O8 P2 Sr1 Ta1 (C2/m), +2% biaxial strain parallel to (001) / PBEsol / cell parameter a: 8.406 Å / cell parameter along the b axis: 5.429 Å / c-axis length: 7.232 Å / crystallographic density Dx: 4.617 g/cc / avg. NN distance rNN: 1.661 Å / distance from phosphorus to the closest atom in its first coordination shell: 1.507 Å
SnGe8Pb3 (Pmm2), at 1.5 GPa / PBEsol / cell parameter a: 4.163 Å / cell parameter along the b axis: 4.259 Å / c-axis length: 18.44 Å / crystallographic density Dx: 6.712 g/cc / avg. NN distance rNN: 2.555 Å / distance from germanium to the closest atom in its first coordination shell: 2.483 Å
Hf1 N6 Ti4 V1 (P3m1) / r2SCAN / cell parameter a: 3.021 Å / c-axis length: 14.72 Å / crystallographic density Dx: 7.203 g/cc / avg. NN distance rNN: 2.122 Å
In4GaAs4Sb (I-4m2), +1.5% biaxial strain in the (001) plane / r2SCAN / cell parameter a: 4.386 Å / c-axis length: 30.11 Å / crystallographic density Dx: 5.449 g/cc / avg. NN distance rNN: 2.638 Å / distance from gallium to the closest atom in its first coordination shell: 2.543 Å / d_max from Ga to its first coordination shell: 2.543 Å
ordered Mg0.5Zn0.5O (Cmmm) / r2SCAN / cell parameter a: 7.767 Å / cell parameter along the b axis: 7.780 Å / c-axis length: 3.269 Å / crystallographic density Dx: 4.092 g/cc / avg. NN distance rNN: 1.946 Å / distance from zinc to the closest atom in its first coordination shell: 1.957 Å
Ga1 Ge1 Pt1 (F-43m) / r2SCAN / cell parameter a: 5.966 Å / crystallographic density Dx: 10.55 g/cc / avg. NN distance rNN: 2.583 Å / mean nearest-neighbour (NN) distance of gallium for a coordination number of 4: 2.583 Å
In4AlN5 (Imm2), +2.4% uniaxial strain along [010] / r2SCAN / cell parameter a: 3.436 Å / cell parameter along the b axis: 17.72 Å / c-axis length: 4.772 Å / crystallographic density Dx: 6.357 g/cc / avg. NN distance rNN: 2.059 Å / distance from aluminum to the closest atom in its first coordination shell: 1.903 Å
CdMgSSe (R3m), -0.75% biaxial strain in the (0001) plane / r2SCAN / cell parameter a: 4.144 Å / c-axis length: 41.15 Å / crystallographic density Dx: 4.034 g/cc / avg. NN distance rNN: 2.513 Å / distance from cadmium to the closest atom in its first coordination shell: 2.546 Å / d_max from Cd to its first coordination shell: 2.643 Å
ordered Zr0.5Ti0.5Te2 (P2/m), under 1.5 GPa pressure / r2SCAN+D3(BJ) / cell parameter a: 6.466 Å / cell parameter along the b axis: 3.837 Å / c-axis length: 6.676 Å / crystallographic density Dx: 6.512 g/cc / avg. NN distance rNN: 2.790 Å / average Zr-site bond length (6 nearest neighbors): 2.862 Å; vs experiment: Zr0.5Ti0.5Te2 (P2/m): c = 6.55 Å (X-ray diffraction, on the paper's own axes)
Ga1 Sb3 Se4 Te2 (R3m), -0.8% biaxial strain parallel to (0001) / r2SCAN+rVV10 / cell parameter a: 4.008 Å / c-axis length: 58.71 Å / crystallographic density Dx: 6.136 g/cc / avg. NN distance rNN: 2.797 Å / distance from selenium to the closest atom in its first coordination shell: 2.588 Å / d_max from Se to its first coordination shell: 2.788 Å
Mo3S4SeTe (Cm), at 6 GPa / r2SCAN+D3(BJ) / cell parameter a: 12.24 Å / cell parameter along the b axis: 3.204 Å / c-axis length: 9.589 Å / crystallographic density Dx: 6.431 g/cc / avg. NN distance rNN: 2.424 Å / distance from molybdenum to the closest atom in its first coordination shell: 2.370 Å
Mg1 O3 Zn2 (I-4m2), -1% biaxial strain parallel to (001) / r2SCAN / cell parameter a: 3.204 Å / c-axis length: 13.77 Å / crystallographic density Dx: 4.771 g/cc / avg. NN distance rNN: 1.966 Å / distance from oxygen to the closest atom in its first coordination shell: 1.958 Å / d_max from O to its first coordination shell: 1.980 Å